Computed values

[PBE+U] Sr3Fe2O5 [Immm]: cell parameter a = 3.536 Å, cell parameter along the b axis = 4.014 Å, c-axis length = 21.16 Å [experimental value: a = 3.517, b = 3.954, c = 20.917 Å (synchrotron powder X-ray diffraction, on the paper's own axes)]
[DFT (LDA)] wurtzite CdSe [P63mc], -1.5% uniaxial strain along [11-20]: cell parameter a = 4.267 Å, c-axis length = 6.985 Å, volumetric mass density = 5.837 g/cm^3, mean NN distance = 2.603 Å, shortest Se–neighbor distance in the first coordination shell = 2.603 Å, maximum distance from Se to its first-shell neighbors = 2.610 Å [experimental value: unstrained CdSe (hexagonal, point group 6mm, P63mc): a = 4.3 Å (single crystal); unstrained CdSe (wurtzite, P63mc): density = 5.63 g/cm³]
[DFT-PBE] TaW2N3 [P-6m2], -1% biaxial strain in the (0001) plane: cell parameter a = 2.870 Å, c-axis length = 8.726 Å, volumetric mass density = 15.76 g/cm^3, mean NN distance = 2.201 Å, shortest Ta–neighbor distance in the first coordination shell = 2.219 Å, maximum distance from Ta to its first-shell neighbors = 2.219 Å
[DFT-PBEsol] Fe2CoCu [Pmmm]: cell parameter a = 2.484 Å, cell parameter along the b axis = 3.559 Å, c-axis length = 4.958 Å, volumetric mass density = 8.872 g/cm^3, mean NN distance = 2.438 Å
[DFT-PBEsol] Fe2P [P-62m], no spin: cell parameter a = 5.601 Å, c-axis length = 3.436 Å, volumetric mass density = 7.614 g/cm^3, mean NN distance = 2.170 Å [experimental value: Fe2P (Fe2P type, P-62m): a = 5.864, c = 3.456 Å; Fe2P (hexagonal, P-62m): density = 6.9 g/cm³ (theoretical density)]
[DFT (r2SCAN)] TaNb5C6 [P-6], +2% biaxial strain in the (0001) plane: cell parameter a = 5.417 Å, c-axis length = 5.910 Å, volumetric mass density = 7.933 g/cm^3, mean NN distance = 2.179 Å, shortest Nb–neighbor distance in the first coordination shell = 2.157 Å, maximum distance from Nb to its first-shell neighbors = 2.238 Å
[DFT-PBE] Nb3V3As2 [R32]: cell parameter a = 7.011 Å, c-axis length = 8.570 Å, volumetric mass density = 7.940 g/cm^3, mean NN distance = 2.539 Å, shortest As–neighbor distance in the first coordination shell = 2.726 Å, maximum distance from As to its first-shell neighbors = 2.812 Å
[DFT-PBEsol] HfZrCrN3 [Imm2], at 2 GPa (remark: doubtful): cell parameter a = 3.027 Å, cell parameter along the b axis = 3.532 Å, c-axis length = 11.88 Å, volumetric mass density = 9.512 g/cm^3, mean NN distance = 1.978 Å, shortest Cr–neighbor distance in the first coordination shell = 1.766 Å
[DFT-PBEsol] MnFeNi6 [P4/mmm], at 10 GPa: cell parameter a = 3.447 Å, c-axis length = 13.82 Å, volumetric mass density = 9.361 g/cm^3, mean NN distance = 2.428 Å, shortest Fe–neighbor distance in the first coordination shell = 2.419 Å, maximum distance from Fe to its first-shell neighbors = 2.439 Å
[DFT-PBEsol] Cu2CdSnO4 [P-3m1], +3.6% biaxial strain in the (0001) plane: cell parameter a = 3.534 Å, c-axis length = 11.19 Å, volumetric mass density = 5.795 g/cm^3, mean NN distance = 1.902 Å, shortest Cu–neighbor distance in the first coordination shell = 1.750 Å, maximum distance from Cu to its first-shell neighbors = 1.834 Å
[PBE+U] LiVSeO4 [Pnma]: cell parameter a = 10.37 Å, cell parameter along the b axis = 6.155 Å, c-axis length = 5.222 Å
[DFT-PBE] Mg2Mn6Pt4Si [Fd-3m]: cell parameter a = 12.25 Å
[PBE+D3(BJ)] TiPt3SSe7 [P3m1], +1.2% biaxial strain in the (11-20) plane: cell parameter a = 3.725 Å, c-axis length = 20.64 Å, volumetric mass density = 8.227 g/cm^3, mean NN distance = 2.512 Å, shortest Ti–neighbor distance in the first coordination shell = 2.470 Å, maximum distance from Ti to its first-shell neighbors = 2.643 Å
[DFT-PBEsol] Ba2MnFeO6 [P4/mmm]: cell parameter a = 3.900 Å, c-axis length = 7.805 Å, volumetric mass density = 6.734 g/cm^3, mean NN distance = 2.109 Å, shortest O–neighbor distance in the first coordination shell = 1.942 Å, maximum distance from O to its first-shell neighbors = 1.961 Å
[DFT-PBEsol] Si2C3 [Imma], at 9 GPa: cell parameter a = 2.549 Å, cell parameter along the b axis = 2.881 Å, c-axis length = 24.27 Å, volumetric mass density = 3.435 g/cm^3, mean NN distance = 1.668 Å, shortest C–neighbor distance in the first coordination shell = 1.511 Å
[PBE+D3(BJ)] MoWS4 [C2/m]: cell parameter a = 24.80 Å, cell parameter along the b axis = 3.152 Å, c-axis length = 5.459 Å, volumetric mass density = 6.510 g/cm^3, mean NN distance = 2.401 Å, angle β between the conventional lattice vectors a and c = 102.7 degrees